Computed values

| crystal | symmetry | system | experiment | method | remark | result |
|---|---|---|---|---|---|---|
| α-quartz SiO2 | P3221 | - | volume 13.03 Å³/atom (diffraction) | BKS (force field) | - | cell volume per atom 13 Å³/atom |
| cristobalite-type GeO2 | #92 | +1% axial strain in the [110] direction | unstrained GeO2 (P42/mnm): electronic permittivity 4.1 (in the basal plane); unstrained GeO2 (quartz, P3121): refractive index 1.735 | DFT (PBEsol) | - | lowest Γ-point phonon frequency excluding acoustic modes (imaginary reported as negative) 68.43 cm-1; direction-averaged optical dielectric constant 2.950; long-wavelength refractive index n_∞ averaged over polarisation directions 1.718 |
| NdLaSe6 | - | atomically thin sheet, cell parameters taken from NdLaTe6 | - | DFT (PBEsol) | - | magnetic moment per atom 0.4 μB/atom |
| CSiO4 | Imm2 | - | - | PBEsol+U | - | electron effective mass m* 0.68 m_e |
| ordered Cs0.5Rb0.5MgCl3 | #187 | (0001) biaxial strain, ε = -3% | - | r2SCAN meta-GGA | - | theoretical energy gap 5.9 eV |
| PbSi5 | #10 | - | - | DFT (PBEsol) | - | density of electronic states g(E) within roughly 0.4 eV on either side of the Fermi level 0.103 states/eV per atom |
| ordered In0.5Ga0.5N | #8 | -0.5% axial strain in the [001] direction | - | SevenNet-l3i5 (machine-learned potential) | - | strain energy per atom 0.179 meV atom⁻¹; uniaxial stress σ (positive in tension) -0.825 GPa |
| ZrNbO4 | #4 | - | - | r2SCAN+rVV10 | doubtful: it includes the strain energy of another functional's geometry | formation enthalpy -3.3 eV atom⁻¹ |